compound; space group; case; functional; result; experiment
LaHBr2; R3m, No. 160; -; vdW-DF-cx; volume 25.2 Å³ per atom; -
Nb4VC5; I4/m, No. 87; -; r²SCAN; bulk modulus 294 GPa; -
Ba3Bi4O12; Im-3m; (310) surface; r²SCAN; surface energy 0.80 J/m²; -
Cu2TiSe3; C222, No. 21; temperature: 600, bands: hse06, carriers: holes, doping: 19; strained cells' levels (r2SCAN, without spin-orbit coupling); holes' deformation potential 0.9 eV; -
Na3Se4; C2, No. 5; -; r2SCAN+rVV10; magnetic moment 0.00 μB per atom; -
GaAlB2O6; C2/c, No. 15; -; r²SCAN; volume 7.8 Å³ per atom; -
Li2O2; P-62m, No. 189; -; HSE06; calculated least direct gap 5.15 eV; Li2O2 (P63/mmc): optical gap 3.0 eV (powder, 295 K, UV/Vis diffuse reflectance)
beta-Ag2MoO4; -; -; r2SCAN+U; "density 6.20 g/cm³; energy above competing phases -22 meV/atom"; density 6.18 g/cm³